DFT results

| compound | space group | case | theory | remark | cell volume per atom [A^3/atom] | expt. |
|---|---|---|---|---|---|---|
| Al8NP7 | P-4m2 | - | PET-MAD-S 1.6 (machine-learned potential) | - | 18.9 | - |
| BaMgC2O6 | R-3 | - | DFT-PBEsol | - | 12.1 | BaMgC2O6 (R32): volume 12.21 Å³/atom (diffraction) |
| Nb5Pd | Cmmm | (010) in-plane biaxial strain of +2% | r2SCAN+D3(BJ) | - | 17.5 | - |
| BeCN2 | I-4m2 | - | PET-OMat-S (machine-learned potential) | - | 9.6 | - |
| CuCrO2 | Cmcm | - | DFT-PBEsol | - | 10.5 | CuCrO2 (R-3m): volume 10.91 Å³/atom (diffraction) |
| W3Fe5 | P4/mmm | - | hybrid DFT (HSE06) | - | 13.5 | - |
| Cd2AlAsN4 | Pmn21 | - | DFT (LDA) | - | 12.6 | - |
| SrW2O6 | C2/m | (001) in-plane biaxial strain of -1.5% | hybrid DFT (HSE06) | - | 13.7 | - |
| IrCu2 | C2/m | - | DFT (LDA) | - | 12.2 | - |
| VRu2 | Immm | - | DFT-PBEsol | - | 13.3 | - |
| Mo4Cr | P-1 | - | PET-OMat-S (machine-learned potential) | - | 15.0 | - |
| LiNbO3-type MgTiO3 | R3c | - | DFT-PBEsol | - | 10.2 | MgTiO3 (R-3): volume 10.25 Å³/atom (diffraction) |
| Zr2S | P63/mmc | - | HSEsol | - | 19.7 | - |
| Sb2Te2SeS | P-1 | - | hybrid DFT (HSE06) | doubtful: the cells may differ in a second way, such as a distortion that only some of them made, so their differences needn't come from the stated change | 32.4 | - |
| SrCaPd2O6 | Amm2 | - | DFT-PBEsol | - | 11.6 | - |
| Mg2Zn3O5 | I-4m2 | at 1.5 gigapascals | DFT (LDA) | - | 11.4 | - |
| InGaSe3 | P63/mmc | - | vdW-DF3-opt2 | - | 25.0 | - |
| CoNi2Ag | R-3m | - | EAM (force field) | - | 12.9 | - |
| ScAl2N3 | I-4m2 | - | SevenNet-0 (machine-learned potential) | - | 11.9 | - |
| Mo2RhAg | Pmmm | - | DFT-PBEsol | - | 15.0 | - |
| barium metatantalate | P-31m | - | DFT (r2SCAN) | - | 15.7 | - |
| Sb2Te | P4/nmm | - | rVV10 | - | 32.8 | - |
| Ba3Sr2N2S2 | Cm | - | mBEEF | doubtful: it relaxed to a cell whose proportions differ from the given one's by over 8% | 29.1 | - |
| KB3S5 | P1 | - | BEEF-vdW | - | 21.5 | - |
| SbAsN6 | R3 | - | DFT-PBEsol | - | 11.7 | - |
| Sc2GeTe | P63/mmc | - | DFT (LDA) | - | 21.8 | - |
| rock-salt hafnium nitride | Fm-3m | under uniaxial strain of +0.8% in the [111] direction | CHGNet 0.3.0 (machine-learned potential) | - | 11.7 | unstrained HfN (Fm-3m): volume 11.53 Å³/atom (diffraction) |
| Hg7Se6Te | R3m | at 0.5 GPa | DFT-PBEsol | - | 29.3 | - |
| ScPtLi2 | P4/mmm | at 10 gigapascals | MACE-MPA-0 (machine-learned potential) | - | 14.8 | - |
| MgHgZn3S5 | R3m | - | PET-OMat-S+D3(BJ) (machine-learned potential) | - | 21.2 | - |
| manganese aluminum | Pm-3m | (111) in-plane biaxial strain of -1% | hybrid DFT (HSE06) | - | 14.6 | - |
| Cd8SSe7 | P3m1 | - | PET-OMAD-S (machine-learned potential) | - | 27.7 | - |